DFT results

We ran optB88-vdW on 3C-silicon carbide(1 1 0) (F-43m) (H-terminated 15.4 Å slab) and found that its electron affinity χ is 3.4 eV.

We ran optB88-vdW on W3S4Se2 (Cm) and found that its ΔEf is -0.9 eV per atom.

As measured, Sr2NiWO6 (I4/m) has a volume of 12.22 Å³/atom (diffraction). We ran DFT-PBEsol on cubic double perovskite strontium nickel tungstate and found that its volume is 12 A^3/atom.

When Mg4SSeTe2 (Pmm2) is calculated with DFT-PBEsol (remark: doubtful), the harmonic mean of the directional hole effective masses is 0.702 m_e.

We ran DFT-PBE on SnZnMgSiO6 (R3) and found that its calculated band-gap energy is 2.7 eV.

When MoWTe4 (Cm) is calculated with PBE+D3(BJ) (remark: without LO-TO splitting), the ω_max(Γ) is 278 cm^-1.

We ran DFT (r2SCAN) on the (110) surface of zinc-blende AlAs (F-43m) (8.0 Å film) and found that its surface energy is 0.9 J/m^2.

We ran DFT-PBE on neutral Cu(Sb) in CuMgSb (I-4m2) (-1.5% biaxial strain in the (001) plane, 24-atom supercell) and found that its density of states within about 0.4 eV of the Fermi energy is 0.188 states/eV per atom.